DFT results

Crystal  Space group  System  Theory  Remark  Result  measured
D019 MoIr3  -  -  DFT (r2SCAN)  -  basal-plane ρe-ph at 300 K 15.07 micro-ohm cm; 300 K lattice-scattering resistivity along c 14.59 micro-ohm cm; electron-phonon coupling strength λ 0.409; 300 K electron mean free path 7.282 nm  -
Hf3TiC4  Cmmm  -  DFT (r2SCAN)  -  D(E) averaged from about 0.2 eV below to about 0.2 eV above EF 0.125 states/eV per atom  -
LaAg4In  F-43m  -  DFT (r2SCAN)  -  formation energy from the elements -0.29 eV per atom  -
WCo4Al3  I4/mmm, tetragonal  -  hybrid DFT (HSE06)  -  magnetic moment per atom 0.39 μB per atom  -
CaBi2HfO6  R3  -3.6% biaxial strain in the (0001) plane, other dimensions held  DFT (r2SCAN)  -  average in-plane stress (σxx + σyy)/2 (tensile > 0) -11.83 GPa  -
ZrGe2O6  P-31m  -  RPA@r²SCAN  -  formation energy from the elements -2.46 eV per atom  -
Ga2AlAs3  C2221, orthorhombic  -  DFT (PBEsol)  -  bulk modulus B 70 GPa  -
Co3Ge  I4/mmm, tetragonal  -  DFT (r2SCAN)  doubtful  lowest zone-center optical phonon frequency (negative if imaginary) 167.2 cm⁻¹  -
Cs2Li4Br5Cl  I-42m  +2.4% shear strain between [100] and [001]  DFT (PBEsol)  -  static dielectric constant κ 6.0  -
KHI2  I4/mcm, tetragonal  -  DFT (LDA)  doubtful: it includes the strain energy of another functional's geometry  formation energy from the elements -1.03 eV per atom  -
CdZrN2  R-3m, rhombohedral  -  DFT (r2SCAN)  doubtful  harmonic mean of the directional hole effective masses 0.616 m_e  -
HgZn3S2Te2  R3m  -  DFT (LDA)  -  mean atomic volume 24.3 Å^3/atom  -
Ba2Zn2SiIn  P-6m2  -  LAK  -  D(E) averaged from about 0.2 eV below to about 0.2 eV above EF 0.473 states/eV per atom  -
Ca2Rh3Pd  R-3m, rhombohedral  -  DFT (r2SCAN)  -  ρ 7.691 g/cm3; avg. NN distance rNN 2.808 Å; lattice parameter along the a axis 5.300 Å; cell length c 13.19 Å; mean bond length between the Pd site and its 6 nearest neighbours 2.678 Å  -
AuAlS2  I-42d  -  PBEsol+SOC  -  calculated band-gap energy 0.61 eV  -
Hf2NbGa  P4/mmm, tetragonal  -  HISS  -  D(E) averaged from about 0.2 eV below to about 0.2 eV above EF 0.723 states/eV per atom; mean Fermi velocity ⟨vF⟩ 4.636 10⁵ m/s  -
In2Al3N5  R3m, rhombohedral  biaxial ε∥ = -1%, (0001) plane  DFT (PBEsol)  -  lowest zone-center optical phonon frequency (negative if imaginary) 60.09 cm⁻¹  -
MgLu2IrO6  R-3, rhombohedral  -  r²SCAN+rVV10  -  D(E) averaged from about 0.2 eV below to about 0.2 eV above EF 0.425 states/eV per atom; spin polarisation in the vicinity of the Fermi level -89.91 %; largest local spin magnetic moment μ_spin 0.511 Bohr magnetons  -
Hf3Zr2S6Se4  P3m1, trigonal  -  DFT (LDA)  doubtful: it includes the strain energy of another functional's geometry  formation energy from the elements -1.54 eV per atom  -
In3Al2N3Sb2  R3m, rhombohedral  -  r²SCAN+D3(BJ)-ATM+SOC  doubtful: it includes the strain energy of another functional's geometry  formation energy from the elements -0.13 eV per atom  -
SrPtWO6  P312  -  DFT (r2SCAN)  -  ρ 7.343 g/cm3; avg. NN distance rNN 2.003 Å; lattice parameter along the a axis 5.254 Å; cell length c 5.322 Å; mean bond length between the Sr site and its 6 nearest neighbours 2.531 Å  -
Ga4AlSb5  Imm2, orthorhombic  shear strain of +2.25% between the [001] and [010] directions  MACE-MPA-0 (machine-learned potential)  -  lowest zone-center optical phonon frequency (negative if imaginary) 46.01 cm⁻¹  -
B2Ga2Al3P7  R3m, rhombohedral  at the lattice parameters of B2Ga2Al3As7  r²SCAN+D3(BJ)  -  calculated minimum direct band gap 0.955 eV  -
Cu2Si  Immm, orthorhombic  -  PET-OMAD-S (machine-learned potential)  -  formation energy from the elements -0.07 eV per atom  -
CdLaZnIn2  I4mm, tetragonal  -  AM05  -  formation energy from the elements -0.38 eV per atom  -
CdAt2  P42/nmc, tetragonal  -  optB86b-vdW  without LO-TO splitting  ω_max(Γ) 150 cm⁻¹  -
LiYS2  I-42d, tetragonal  -  DFT (PBEsol)  -  lowest zone-center optical phonon frequency (negative if imaginary) 76.77 cm⁻¹; mean electronic dielectric constant ε∞ 4.460; polarization-averaged long-wavelength refractive index 2.112; birefringence (ne − no) 0.051  -
CaAg2Se2  P-3m1, trigonal  -  DFT (PBEsol)  -  lowest zone-center optical phonon frequency (negative if imaginary) 64.84 cm⁻¹  -
α-lead(II) oxide  P4/nmm, tetragonal  -  r²SCAN+rVV10  -  lattice parameter along the a axis 3.979 Å; cell length c 5.011 Å; ρ 9.345 g/cm3; avg. NN distance rNN 2.315 Å; avg. distance from Pb to its 4 NNs 2.315 Å  a = 3.967, c = 4.992 Å (2 K, diffraction), density = 9.3 g/cm³ (litharge (tetragonal))
ZrAl2Si  I4/mmm, tetragonal  -  SevenNet-l3i5 (machine-learned potential)  -  single-crystal elastic constant C44 25.22 GPa; Poisson's ratio (Hill) 0.383; longitudinal wave velocity of the polycrystalline aggregate 5.799 km s⁻¹; polycrystalline transverse sound velocity 2.523 km s⁻¹; Debye temperature ΘD from the average sound velocity 329.9 K  -
Sn2PbSi  I-42d, tetragonal  -  DFT (PBEsol)  -  single-crystal elastic constant C33 66.06 GPa; single-crystal elastic constant C44 28.82 GPa; Γ-point frequency of the computational cell's topmost phonon branch 318.6 cm⁻¹; Poisson's ratio (Hill) 0.284; longitudinal wave velocity of the polycrystalline aggregate 3.498 km s⁻¹; polycrystalline transverse sound velocity 1.921 km s⁻¹  -
AgBO2  C2/c  -  HSE06+D3  -  mean atomic volume 12.3 Å^3/atom  -